CuSe (No. 131) by PBEsol → density of states within about 0.2 eV of the Fermi level 0.335 states/eV per atom, mean Fermi velocity 7.717 10⁵ m/s
Ce3O8Zr (No. 12), pressure: 5 GPa by SevenNet-l3i5 (machine-learned potential) → lowest optical phonon at the zone centre (negative if imaginary) 75.11 cm⁻¹
ordered Cs0.5Rb0.5I4 (No. 7) by PBE → formation energy -0.83 eV per atom
CoFe4Ni2Pd (No. 38) by PBEsol → computed band gap 0.00 eV
Ag2GePbSe4 (No. 82), under uniaxial strain of -1% in the [110] direction by MACE-MPA-0 (machine-learned potential) → energy relative to the unstrained cell 0.163 meV/atom, uniaxial stress, positive in tension -0.179 GPa
Al5NP4 (No. 44) by SCAN → hole mass (harmonic mean over directions) 0.437 m_e
Li2O6PbTe (No. 146) by LDA → formation energy -1.67 eV per atom
GaS (No. 166) by GW (G0W0@PBE) → computed band gap 2.41 eV; vs expt.: GaS (3-layer polytype, R-3m): band gap = 2.55 eV (film, room-temperature photoluminescence)